formula & space group & system & functional & remark & net magnetization [μB/atom] & observed \\
\hline
MnNiSTe & P3m1, no. 156 & - & AM05 & - & 0.79 & - \\
TiWCo4Al2 & P4/mmm & 2 + 2 superlattice & PW91 & - & 0.48 & - \\
PdCoSi₂ & Pmmn, no. 59 & - & optB88-vdW & - & 0.08 & - \\
MgVAs2 & P63/mmc & - & DFT-PBEsol & - & 0.19 & - \\
ordered MnAs₀.₅P₀.₅ & Pmc2₁, no. 26 & superlattice, 1/1 stacking & WC & - & 0.75 & - \\
HfFeNi & Imma & 1 + 1 superlattice & DFT (LDA) & - & 0.48 & - \\
Cu₄CoNiSn₂ & C2/m, no. 12 & superlattice, 2/2 stacking & DFT-PBE & doubtful & 0.03 & - \\
BaSrMnWO₆ & F4̄3m, no. 216 & superlattice, 1/1 stacking & DFT-PBEsol & - & 0.48 & - \\
Cu2Sb-type MnAlGe & P4/nmm, no. 129 & - & DFT-PBEsol & - & 0.59 & net moment = 0.567 μB/atom (extrapolated to 0 K, by magnetisation measurements, on a single crystal) \\
MoVS₄ & P6̄m2, no. 187 & - & LDA (VWN) & - & 0.00 & - \\
Mn2Al2SiGe & P4mm & 1 + 1 superlattice & rSCAN & - & 0.67 & - \\
NiPd & P3̄m1, no. 164 & superlattice, 2/2 stacking & DFT-PBE & doubtful & 0.51 & - \\